{"compound": "HRhS2", "space_group": "Pmn21", "system": "biaxially strained by -0.8% in the (010) plane", "method": "r²SCAN+rVV10", "volume [Å³ per atom]": 15.6}
{"compound": "Cs2SiH6", "space_group": "Fm-3m", "system": "uniaxially strained by -2% along [001]", "method": "PET-OMAD-S (machine-learned potential)", "volume [Å³ per atom]": 16.1}
{"compound": "Nb2ZrSeTe5", "space_group": "P3m1", "method": "r²SCAN+D3(BJ)", "volume [Å³ per atom]": 26.9}
{"compound": "RhPdNi2Ge2", "space_group": "P4mm", "system": "+0.75% uniaxial strain along [100]", "method": "DFT-r2SCAN", "volume [Å³ per atom]": 13.2}
{"compound": "RuNiCoGa", "space_group": "F-43m", "method": "DFT-PBEsol", "volume [Å³ per atom]": 11.9}
{"compound": "ScNi2Pt2Au", "space_group": "Imm2", "method": "DFT-r2SCAN", "volume [Å³ per atom]": 14.9}
{"compound": "PSeO", "space_group": "I4/mmm", "method": "DFT-PBEsol", "volume [Å³ per atom]": 14.6}
{"compound": "MnS2", "space_group": "P-3m1", "experiment": "MnS2 (Pa-3): volume 18.76 Å³/atom (diffraction)", "method": "rev-vdW-DF2", "volume [Å³ per atom]": 17.0}
{"compound": "TeAsBr", "space_group": "P3m1", "method": "rev-vdW-DF2", "volume [Å³ per atom]": 28.7}
{"compound": "C17H15NO4", "space_group": "P1", "system": "biaxially strained by +1% in the (001) plane", "experiment": "unstrained C17H15NO4 (P1): volume 10.02 Å³/atom (293 K, diffraction)", "method": "r²SCAN+D3(BJ)", "volume [Å³ per atom]": 9.3}
{"compound": "Fe6Co3PdNi2", "space_group": "P4/mmm", "method": "DFT-PBEsol", "volume [Å³ per atom]": 11.3}
{"compound": "In5PBi4", "space_group": "I-4", "system": "P = 3 GPa", "method": "BEEF-vdW", "volume [Å³ per atom]": 35.1}
{"compound": "Hg4SnTe4Se", "space_group": "Cm", "method": "PET-OMat-S+D3(BJ) (machine-learned potential)", "volume [Å³ per atom]": 34.9}
{"compound": "Ta4Nb7", "space_group": "P-1", "system": "at 9 GPa", "method": "PET-OMat-S (machine-learned potential)", "volume [Å³ per atom]": 17.5}
{"compound": "TiPt2Al4", "space_group": "R-3m", "system": "biaxially strained by -1.5% in the (11-20) plane", "method": "SevenNet-l3i5 (machine-learned potential)", "volume [Å³ per atom]": 15.7}
{"compound": "Zr4N3", "space_group": "R3m", "system": "+0.8% biaxial strain in the (0001) plane", "method": "DFT-r2SCAN", "volume [Å³ per atom]": 14.0}
{"compound": "As7PS12", "space_group": "Pm", "method": "r²SCAN+D3(BJ)", "volume [Å³ per atom]": 21.6}
{"compound": "W2CrRuN4", "space_group": "P3m1", "method": "DFT-PBEsol", "volume [Å³ per atom]": 9.4}
{"compound": "TaNi2B4", "space_group": "Immm", "system": "P = 1.5 GPa", "method": "HSE03", "volume [Å³ per atom]": 8.5}
{"compound": "La4As2SbBi", "space_group": "P2/m", "system": "uniaxially strained by +2.4% along [100]", "method": "DFT-PBEsol", "volume [Å³ per atom]": 31.6}
{"compound": "Mg3Hg3S4Se2", "space_group": "P3m1", "method": "PET-OMAD-S (machine-learned potential)", "volume [Å³ per atom]": 25.1}
{"compound": "Mg3InN3", "space_group": "P63/mmc", "method": "DFT-HSE06", "volume [Å³ per atom]": 14.6}
{"compound": "LuInO3", "space_group": "R3c", "method": "DFT-r2SCAN", "volume [Å³ per atom]": 13.2}
{"compound": "Na2SeCl2Br4", "space_group": "I4/m", "method": "r²SCAN+D4", "volume [Å³ per atom]": 27.5}